Computed values

HSE12s run on Ta2W2Mo [I4mm] finished: volume = 16.4 Å³/atom
PET-MAD-S 1.6 (machine-learned potential) run on RaMgBiH [P3m1] finished: lowest optical phonon at the zone centre (negative if imaginary) = 54.73 cm⁻¹
PET-MAD-S 1.6 (machine-learned potential) run on MgCdCu [P4/nmm] finished: volume = 17.3 Å³/atom
PBEsol run on B2CS [I-42d] (remark: doubtful) finished: mean electronic relative permittivity = 7.909, long-wavelength refractive index (mean over directions) = 2.812
SevenNet-0+D3(BJ) (machine-learned potential) run on In2Ga2Se3Te [Cm], +2% biaxial strain in the (100) plane, other dimensions held finished: energy relative to the unstrained cell = 5.992 meV/atom, mean in-plane stress, positive in tension = 1.593 GPa
HSE06 run on InAlN2 [R3m] finished: computed band gap = 1.67 eV; vs measured: Al0.5In0.5N (alloy, wurtzite, P63mc): optical gap = 2.56 eV (film, sputtered on sapphire, degenerate n-type 10^20-10^21 cm-3, Burstein-Moss shifted)
rigid-ion Morse (force field) run on Sc2Sn2O7 [C2/m] finished: volume = 14.3 Å³/atom
r2SCAN run on SrZn2GaSi [I4mm], under uniaxial strain of +0.8% in the [100] direction (remark: without LO-TO splitting) finished: top optical phonon = 313 cm-1
LDA run on Cd3Ga3As3SeS2 [Cm] (remark: doubtful: it includes the strain energy of another functional's geometry) finished: energy of formation = -0.46 eV/atom
HSE06+D3(BJ) run on TiPtS2Se2 [P-3m1] finished: volume = 18.9 Å³/atom
PBEsol run on ordered Sr2MgSb1.5As0.5 [Cm] finished: computed smallest direct gap = 1.043 eV
r2SCAN run on ordered Ta0.25Nb0.75Mo [Pmmm], under uniaxial strain of -0.8% in the [010] direction (remark: without LO-TO splitting) finished: top optical phonon = 256 cm-1
PBEsol run on Sc2P [P4/nmm] finished: energy of formation = -1.12 eV/atom
r2SCAN run on stannite Cu2ZnGeSe4 finished: volume = 21.8 Å³/atom; vs measured: volume = 21.73 Å³/atom (diffraction)
MACE-MPA-0+D3(BJ) (machine-learned potential) run on BiAlSe3 [R3m] finished: lowest optical phonon at the zone centre (negative if imaginary) = 48.98 cm⁻¹
HSE06 run on Mg2Si [Fm-3m], +2% (001) biaxial strain, out-of-plane dimension fixed finished: computed smallest direct gap = 2.238 eV, energy relative to the unstrained cell = 7.716 meV/atom, mean in-plane stress, positive in tension = 2.792 GPa; vs measured: unstrained Mg2Si (Fm-3m): smallest direct gap = 2.17 eV (roughly, at 77 K, by reflectivity)
LDA run on CsRb2MgBr5 [Immm], +1.5% (100) biaxial strain, out-of-plane dimension fixed finished: computed smallest direct gap = 3.577 eV
MS2 run on YTeCl [P4/nmm] finished: energy of formation = -1.90 eV/atom
WC run on L12 Pt3Ti finished: mean Fermi velocity = 2.490 10⁵ m/s
r2SCAN+D3(BJ) run on HfSeS [P-3m1], (2+2) SL finished: density = 6.783 g/cm³, mean distance to the nearest neighbour = 2.577 Å, lattice constant a = 3.683 Å, lattice constant c = 12.07 Å, mean distance from S to its 3 nearest neighbours = 2.535 Å, mean distance from Se to its 3 nearest neighbours = 2.661 Å; vs measured: HfSeS (CdI2 type, P-3m1): a = 3.682 Å
r2SCAN run on LaNiAs [I41md] finished: volume = 20.5 Å³/atom
SOGGA run on TiMoGe2Si2 [Amm2], under uniaxial strain of +2% in the [001] direction finished: volume = 14.4 Å³/atom
SCAN+rVV10 run on ordered Al0.75Ga0.25O [P1], under uniaxial strain of -1.2% in the [001] direction finished: energy relative to the unstrained cell = 0.984 meV/atom, uniaxial stress, positive in tension = -1.653 GPa
r2SCAN run on RuRh4Ga5 [P4/mmm], on the lattice of RuRh4Al5 finished: lowest optical phonon at the zone centre (negative if imaginary) = 60.67 cm⁻¹
TM run on In2B2P3Sb [R3m] finished: energy of formation = 0.18 eV/atom
r2SCAN+rVV10 run on SnWS4 [P2/m] finished: density of states within about 0.2 eV of the Fermi level = 0.257 states/eV per atom
PBEsol+DMFT run on W3Ru [Immm] finished: largest lasting moment of a d shell in the paramagnet = 0.167 μB, largest instantaneous moment of a d shell = 1.548 μB, mass enhancement of the quasiparticles = 1.087
r2SCAN run on Cu2GeS2Te [Imm2] finished: mean electron mass = 0.26 m_e
LDA run on Pb2IrRhN2 [Pmmm] finished: density of states within about 0.2 eV of the Fermi level = 0.350 states/eV per atom
PET-OMat-S (machine-learned potential) run on NaBaAgSnS4 [I-4] finished: volume = 26.5 Å³/atom
HSE06 run on Ba2CuNiGe6 [Amm2] finished: volume = 20.7 Å³/atom
optB88-vdW run on CoNiAgAl [Pmm2] finished: net moment = 0.28 μB/atom